Simulation summary

compound  symmetry  theory  calculated energy gap [eV]  measured
PbBiO2Br  Cmcm  DFT-HSE06  2.77  PbBiO2Br (I4/mmm): band gap 2.47 eV
TlAlCrF7  P-1  DFT-HSE06  4.64  -
In2Se3  R3m  DFT-HSE06  1.34  band gap 1.25 eV (alpha (3R), rhombohedral layered, 300 K, scanning tunnelling spectroscopy)
SrCu3O4  Pm-3n  DFT-r2SCAN  0.12  -
Fe2O3(OH)  C2/m  r2SCAN+U  0.00  -
RuGa3  P42/mnm  DFT-HSE06  0.80  -
Li4BeN2  R-3m  DFT-HSE06  3.05  -
AgInP2Se6  P-31c  DFT-HSE06  1.49  -
K2SrBr4  I-42d  HSEsol  5.39  -
Na2SiN2  Ibam  DD-r2SCANH  4.89  -
Rb2PdBr4  C2/m  DFT-r2SCAN  1.68  -
Ra2HgGe  Fm-3m  DFT-HSE06  0.10  -